crystal; space group; case; experimental value; functional; result
BeLi2Cl4; Fd-3m; -; -; DFT (r2SCAN); magnetization M 0.00 μ_B/atom
K2LiB13H16; P1; no spin; -; DFT (r2SCAN); cell volume per atom 10.1 Å3/atom
Nb2CuAcO7; I-4m2; -; -; DFT (r2SCAN); formation energy per atom -2.79 eV atom⁻¹
HgCuSCl; Pmma; -; -; DD-r²SCANH with spin-orbit coupling; DD-r2SCANH minimum direct gap minus fundamental gap 0.06 eV
Ag2ZnSiO4; Pc; -; -; DFT (r2SCAN); "crystal density 5.97 g/cm3; energy relative to competing phases 15 meV per atom; E_coh 4.51 eV atom⁻¹"
UNBr; Cmme; -; UNBr (P4/nmm): volume 20.61 Å³/atom (diffraction); r²SCAN+rVV10; cell volume per atom 20.9 Å3/atom
RbV2HSe2; P4/mmm; -; -; r²SCAN+rVV10; magnetization M 0.00 μ_B/atom
PdBaP2; Cmcm; -; -; DFT (PBEsol); "crystal density 4.57 g/cm3; DOS at the Fermi level 0.52 per eV per atom"
VIrCl6; R-3; -; -; r²SCAN+U; crystal density 4.58 g/cm3
AlLi2NaF6; P42/n; -; -; PBE0; formation energy per atom -3.33 eV atom⁻¹
CoTeO4; P-421m; -; -; r²SCAN+rVV10; magnetization M 0.00 μ_B/atom
disilver tungstate (Ag2WO4); Pbam; -; Ag2WO4 (Fd-3m): band gap 3.21 eV (powder, diffuse reflectance); hybrid DFT (HSE06); calculated Eg^dir 1.85 eV